Calculated properties

Crystal  Space group  Case  Functional  Remark  Result  experimental value
Ag-Cu-In compound Ag2CuIn  P3m1, trigonal  6 GPa  DFT (r2SCAN)  -  unit-cell edge length a 2.922 Å; unit-cell parameter c 27.14 Å; mass density 9.784 g/cm³; mean nearest-neighbor separation 2.740 Å; shortest center-to-vertex distance in the In coordination polyhedron 2.712 Å; distance from indium to the furthest atom in its first coordination sphere 3.009 Å  -
WMoN2 (tungsten molybdenum nitride)  P-6m2, hexagonal  shear strain of +3.6% between the [1-100] and [0001] directions  DFT (PBEsol)  -  mean density of states in a window of roughly ±0.2 eV centred on E_F 0.432 states/eV per atom; E_strain 12.15 meV atom⁻¹; shear stress component 10.67 GPa  -
Cd2SeTe  R3m  -  PET-OMAD-S (machine-learned potential)  -  mean atomic volume 31.1 Å3/atom  -
hcp Pt  P63/mmc, hexagonal  -  DFT (PBE)  -  mean atomic volume 15.7 Å3/atom  Pt (Fm-3m): volume 15.09 Å³/atom (diffraction)
Au4PbSnP4  Amm2  -2.25% biaxial strain in the (001) plane, other dimensions held  DFT (PBE)  -  E_strain 13.96 meV atom⁻¹; half-trace of the in-plane stress tensor (compression negative) -4.974 GPa  -
Ba2TiSnO6  Fm-3m  at 3 GPa  PBE0  -  computed band-gap energy 5.41 eV  -
Fe2HfSi2 (iron hafnium silicide)  Pbcm, orthorhombic  (100)-plane biaxial strain: -4.5%  DFT (PBE)  doubtful  E_strain 76.51 meV atom⁻¹  -
CsCl-type CsF  Pm-3m, cubic  -  WC  -  mean atomic volume 22.9 Å3/atom  CsF (Fm-3m): volume 27.11 Å³/atom (diffraction)
α-ZrSi  Pnma, orthorhombic  -  DFT (PBE)  -  mean density of states in a window of roughly ±0.2 eV centred on E_F 0.270 states/eV per atom  -
Mg3ZnS3Se  Pmm2, orthorhombic  (001)-plane biaxial strain: -3%  HSE06@PBE  -  computed band-gap energy 3.55 eV  -
W2TiVO8 (tungsten titanium vanadium oxide)  Pmmm, orthorhombic  shear strain of +3.6% between the [010] and [001] directions  DFT (PBE)  -  mean nearest-neighbor separation 1.981 Å; shortest center-to-vertex distance in the V coordination polyhedron 1.987 Å; distance from vanadium to the furthest atom in its first coordination sphere 1.995 Å  -
HfVAlC (hafnium vanadium aluminum carbide)  P-3m1, trigonal  P-3m1-ordered, unlike-pair fraction 25%  DFT (PBE)  -  mean density of states in a window of roughly ±0.4 eV centred on E_F 0.527 states/eV per atom; energy difference ΔE with respect to the P-3m1 arrangement having 0% dissimilar-atom pairs 8.612 meV atom⁻¹  -
Ba2ZrTiO6 (barium zirconium titanium oxide)  P4/mmm, tetragonal  16 GPa  rigid-ion Morse (force field)  -  mean atomic volume 12.8 Å3/atom  -
B2NAs  P-6m2, hexagonal  -  rev-vdW-DF2  doubtful  unit-cell parameter c 6.697 Å  -
Zn4SSe2Te  Pmm2, orthorhombic  -1% axial strain in the [100] direction  vdW-DF-cx  -  mean atomic volume 23.1 Å3/atom  -
BaZn2As2 (barium zinc arsenide)  Pnma, orthorhombic  -1.5% axial strain in the [100] direction  DFT (LDA)  -  unit-cell edge length a 9.588 Å; b lattice parameter 4.204 Å; unit-cell parameter c 10.69 Å; mass density 6.440 g/cm³; mean nearest-neighbor separation 2.608 Å; shortest center-to-vertex distance in the As coordination polyhedron 2.448 Å  BaZn2As2 (Pnma): a = 10.01, b = 4.246, c = 10.91 Å (diffraction, on the paper's own axes)
InGaS3 (indium gallium sulfide)  -  two-dimensional structure, in the unit cell of InGaSe3  HSE03  -  computed band-gap energy 1.31 eV  -
Cs2CdSnCl6  P4/mmm  -  DFT (PBEsol)  -  mass density 3.791 g/cm³; mean nearest-neighbor separation 2.849 Å; unit-cell edge length a 5.408 Å; unit-cell parameter c 10.63 Å; Cd-site bond length averaged over the 6 nearest neighbours 2.647 Å  -
FeCo2Te4 (iron cobalt telluride)  C2/m, monoclinic  -  PET-OMat-S (machine-learned potential)  -  formation energy per atom -0.12 eV/atom  -
zinc-blende InAs  F-43m, cubic  ε_biax = -4.5% in the (001) plane, all other strains zero  DFT (PBEsol)  -  E_strain 49.19 meV atom⁻¹; half-trace of the in-plane stress tensor (compression negative) -6.847 GPa  -
ZrSi2O6  C222, orthorhombic  -1% axial strain in the [010] direction  DFT (PBEsol)  -  distance from zirconium to the furthest atom in its first coordination sphere 1.946 Å; average lateral strain 0.349 %  -
BN  -  two-dimensional structure  HSE06@PBE  -  computed smallest valence-to-conduction band gap at the same k-point 6.171 eV  -
Pb2P2S7  C2, monoclinic  +1% axial strain in the [001] direction  mBJ  -  computed smallest valence-to-conduction band gap at the same k-point 2.734 eV  -
MgHgTe2 (magnesium mercury telluride)  P4/mmm, tetragonal  -  DFT (r2SCAN)  -  mean density of states in a window of roughly ±0.4 eV centred on E_F 0.317 states/eV per atom  -